Simulation summary

Compound, Space group, System, measured, Method, Atomic volume [Å^3/atom]
trigonal Zn₂STe, "P3m1, no. 156", under 2 GPa, -, DFT-PBEsol, 22.7
O3-LiCoO₂, -, under 3 GPa, "LiCoO2 (R-3m) at ambient pressure: volume = 8.04 Å³/atom (298 K, diffraction)", DFT-PBEsol, 7.8
ScGa2AlN4, Cmmm, -, -, DFT (LDA), 9.3
hexagonal CdS, -, under 4 GPa, CdS (P63mc) at ambient pressure: volume = 25.12 Å³/atom (diffraction), DFT-PBEsol, 23.4
Al3P2Sb, I-4m2, +0.8% biaxial strain in the (001) plane, -, DFT-PBEsol, 23.3
CsCl-type LaCd, Pm-3m, -, volume = 29.66 Å³/atom (diffraction), DFT (LDA), 27.8
β′-CuZn, -, +2% (111) biaxial strain, unstrained CuZn (Pm-3m): volume = 12.77 Å³/atom (diffraction), MACE-MPA-0 (machine-learned potential), 13.4
cubic Pb₂Si, "Fm3̄m, no. 225", -, -, PET-OMAD-S (machine-learned potential), 28.4
tetragonal In₂GaAlSb₄, "P4̄2m, no. 111", -, -, DFT (LDA), 30.5
tetragonal SrC₂, -, uniaxial strain ε = +2% along [110], unstrained SrC2 (I4/mmm): volume = 19.09 Å³/atom (diffraction), DFT-PBEsol, 18.7
tetragonal RuCuAl₂, "P4/mmm, no. 123", -, -, PET-OMat-S (machine-learned potential), 13.4
cubic perovskite CsCdCl₃, -, under 1 GPa, CsCdCl3 (Pm-3m) at ambient pressure: volume = 28.12 Å³/atom (diffraction), DFT-PBEsol, 27.5